HgZn3Se3Te (R3m) | Stillinger-Weber (force field) (remark: without LO-TO splitting) | highest phonon wavenumber at q = 0 (without LO–TO splitting): 321 cm⁻¹
ordered MgS0.8Se0.2 (C2/m, monoclinic) | PET-OMat-S (machine-learned potential) (remark: without LO-TO splitting) | highest phonon wavenumber at q = 0 (without LO–TO splitting): 307 cm⁻¹
Be3N2 (P63/mmc), +2.4% biaxial strain in the (0001) plane | PET-OMAD-S (machine-learned potential) (remark: without LO-TO splitting) | highest phonon wavenumber at q = 0 (without LO–TO splitting): 1106 cm⁻¹
TaYN2O (Pmc21, orthorhombic) | DFT-HSE06 (remark: without LO-TO splitting) | highest phonon wavenumber at q = 0 (without LO–TO splitting): 950 cm⁻¹
Mo2LaSi2C (P4/mmm, tetragonal), +2.4% uniaxial strain along [110] | DFT-HSE06 (remark: without LO-TO splitting) | highest phonon wavenumber at q = 0 (without LO–TO splitting): 519 cm⁻¹
CdGeAsSb (Cc, monoclinic), +2% biaxial strain in the (100) plane | PET-OMat-S (machine-learned potential) (remark: without LO-TO splitting) | highest phonon wavenumber at q = 0 (without LO–TO splitting): 223 cm⁻¹
MnCuScGe2 (I-4m2, tetragonal) | DFT-r2SCAN (remark: without LO-TO splitting) | highest phonon wavenumber at q = 0 (without LO–TO splitting): 281 cm⁻¹
full-Heusler Co2MnSi | DFT-HSE06 (remark: without LO-TO splitting) | highest phonon wavenumber at q = 0 (without LO–TO splitting): 316 cm⁻¹
SnNiO3 (R-3, rhombohedral), -1.5% uniaxial strain along [11-20] | DFT-r2SCAN (remark: without LO-TO splitting) | highest phonon wavenumber at q = 0 (without LO–TO splitting): 633 cm⁻¹
In2AuBaSi (I4mm, tetragonal) | DFT-PBEsol (remark: without LO-TO splitting) | highest phonon wavenumber at q = 0 (without LO–TO splitting): 303 cm⁻¹
InAuNiPd (Pmmm, orthorhombic) | DFT-HSE06 (remark: without LO-TO splitting) | highest phonon wavenumber at q = 0 (without LO–TO splitting): 196 cm⁻¹
Sn7C (Amm2) | DFT-PBEsol (remark: without LO-TO splitting) | highest phonon wavenumber at q = 0 (without LO–TO splitting): 455 cm⁻¹
GaAgPd2 (I4/mmm, tetragonal) | DFT-HSE06 (remark: without LO-TO splitting) | highest phonon wavenumber at q = 0 (without LO–TO splitting): 206 cm⁻¹
MoZn3N4 (I-42m, tetragonal) | DFT-HSE06 (remark: without LO-TO splitting) | highest phonon wavenumber at q = 0 (without LO–TO splitting): 885 cm⁻¹
AgLiO2 (C2/c, monoclinic) | DFT-PBEsol (remark: without LO-TO splitting) | highest phonon wavenumber at q = 0 (without LO–TO splitting): 582 cm⁻¹
Al3PSb2 (Imm2, orthorhombic) | DFT-PBEsol (remark: without LO-TO splitting) | highest phonon wavenumber at q = 0 (without LO–TO splitting): 411 cm⁻¹
GaZr6Ge (P-6m2, hexagonal) | PET-OMat-S (machine-learned potential) (remark: without LO-TO splitting) | highest phonon wavenumber at q = 0 (without LO–TO splitting): 207 cm⁻¹
NiCuAg8 (Cmmm, orthorhombic), -3% biaxial strain in the (001) plane | EAM (force field) (remark: without LO-TO splitting) | highest phonon wavenumber at q = 0 (without LO–TO splitting): 208 cm⁻¹
Al2GaSb3 (I-4m2, tetragonal), at 0.5 GPa | PET-OMat-S (machine-learned potential) (remark: without LO-TO splitting) | highest phonon wavenumber at q = 0 (without LO–TO splitting): 333 cm⁻¹
LuLa4 (R-3m, rhombohedral), at 2 GPa | DFT-PBEsol (remark: without LO-TO splitting) | highest phonon wavenumber at q = 0 (without LO–TO splitting): 96 cm⁻¹
Cs2PdH4 (P42/mnm) | r2SCAN+D3(BJ)-ATM (remark: without LO-TO splitting) | highest phonon wavenumber at q = 0 (without LO–TO splitting): 1871 cm⁻¹
full-Heusler Ru2TiGe | DFT (LDA) (remark: without LO-TO splitting) | highest phonon wavenumber at q = 0 (without LO–TO splitting): 251 cm⁻¹
PtPd2MnO6 (Cmmm, orthorhombic) | DFT-r2SCAN (remark: without LO-TO splitting) | highest phonon wavenumber at q = 0 (without LO–TO splitting): 711 cm⁻¹
CdS (R3m, rhombohedral) | DFT-r2SCAN (remark: without LO-TO splitting) | highest phonon wavenumber at q = 0 (without LO–TO splitting): 296 cm⁻¹; vs measured: CdS (F-43m): highest zone-centre phonon = 246 cm⁻¹ (film, 4.1 nm, 100 K, in situ resonant Raman)
RbMg4SbBi2 (P4/mmm, tetragonal) | DFT (LDA) (remark: without LO-TO splitting) | highest phonon wavenumber at q = 0 (without LO–TO splitting): 268 cm⁻¹
Ni2Ru3 (Cmmm, orthorhombic) | DFT-PBEsol (remark: without LO-TO splitting) | highest phonon wavenumber at q = 0 (without LO–TO splitting): 332 cm⁻¹
NaCaCdAs (F-43m) | PET-OMAD-S (machine-learned potential) (remark: without LO-TO splitting) | highest phonon wavenumber at q = 0 (without LO–TO splitting): 181 cm⁻¹
Ga6InP5As2 (R3m, rhombohedral), -1.5% uniaxial strain along [11-20] | PET-OMat-S (machine-learned potential) (remark: without LO-TO splitting) | highest phonon wavenumber at q = 0 (without LO–TO splitting): 364 cm⁻¹
AlGaHfTi (Pmmm, orthorhombic), on the lattice of TiNbGaAl | HISS (remark: without LO-TO splitting) | highest phonon wavenumber at q = 0 (without LO–TO splitting): 355 cm⁻¹
rock-salt SnTe | PBEsol+SOC (remark: without LO-TO splitting) | highest phonon wavenumber at q = 0 (without LO–TO splitting): 23 cm⁻¹; vs measured: zone-centre TO phonon = 3.2 meV (rock salt, 4 K)
CoMgSb (F-43m, cubic) | DFT (LDA) (remark: without LO-TO splitting) | highest phonon wavenumber at q = 0 (without LO–TO splitting): 272 cm⁻¹
hexagonal diamond Si, +3% shear strain between [1-100] and [0001] | modified Tersoff (force field) (remark: without LO-TO splitting) | highest phonon wavenumber at q = 0 (without LO–TO splitting): 623 cm⁻¹; vs measured: unstrained Si (4-layer polytype, P63/mmc): highest zone-centre phonon = 516 cm⁻¹ (powder, Raman at room temperature)